Calculated properties

Li₂O (lithia) [Pnma, no. 62] by DD-r2SCANH => calculated energy gap 9.63 eV; vs expt.: Li2O (Fm-3m): optical gap = 6.6 eV (optical absorption)
Al1 B4 Ni4 [Immm, no. 71] by PBE => calculated energy gap 0.00 eV
Rb3Mo7S14F3 [R3], no spin by r2SCAN+rVV10 => calculated energy gap 1.55 eV
NaScSn [Pnma] by HSE06 => calculated energy gap 0.89 eV